SevenNet-l3i5 (machine-learned potential) run on scheelite-type KTcO4 finished: heat of formation = -1.7 eV/atom; vs expt.: formation enthalpy = -1022 kJ/mol (assessed cycle from measured solution and combustion enthalpies)
PW91 run on rhombohedral LaOF (remark: doubtful: it includes the strain energy of another functional's geometry) finished: heat of formation = -3.9 eV/atom; vs expt.: formation enthalpy = -1211 kJ/mol, or -4.184 eV/atom (powder, 298 K, oxide melt drop solution calorimetry)
PBE+D3(BJ) run on ZrS2 [P63/mmc] finished: heat of formation = -1.5 eV/atom; vs expt.: ZrS2 (P-3m1): formation enthalpy = -135.3 kcal/mol (298 K)
PBE+D3(BJ) run on In4Al3GaS4Se4 [Pm] finished: heat of formation = -0.6 eV/atom
r²SCAN run on WSiC2 [R3m] (remark: doubtful: it includes the strain energy of another functional's geometry) finished: heat of formation = 0.3 eV/atom
SevenNet-l3i5 (machine-learned potential) run on Ni2In3 [P-3m1] finished: heat of formation = -0.2 eV/atom; vs expt.: formation enthalpy = -104 kJ/mol (at 298 K)
PBEsol run on N6 Ti5 V1 [C2/m, monoclinic] finished: heat of formation = -1.8 eV/atom
PET-OMat-S (machine-learned potential) run on Au1 Ga3 Pt2 [C2, monoclinic] (remark: doubtful: it relaxed to a cell whose proportions differ from the given one's by over 8%) finished: heat of formation = -0.4 eV/atom
PBE run on Ag1 Cl2 Na1 [Pmmn, orthorhombic] finished: heat of formation = -1.2 eV/atom
PET-OMat-S (machine-learned potential) run on cubic Mn3Ga [Fm-3m] (remark: not the ground state) finished: heat of formation = -0.1 eV/atom
PBEsol run on Ge1 Te3 W1, free-standing 2D crystal finished: heat of formation = 0.3 eV/atom
PET-OMat-S (machine-learned potential) run on Ta2WPtSi2Ge2 [Pm] finished: heat of formation = -0.1 eV/atom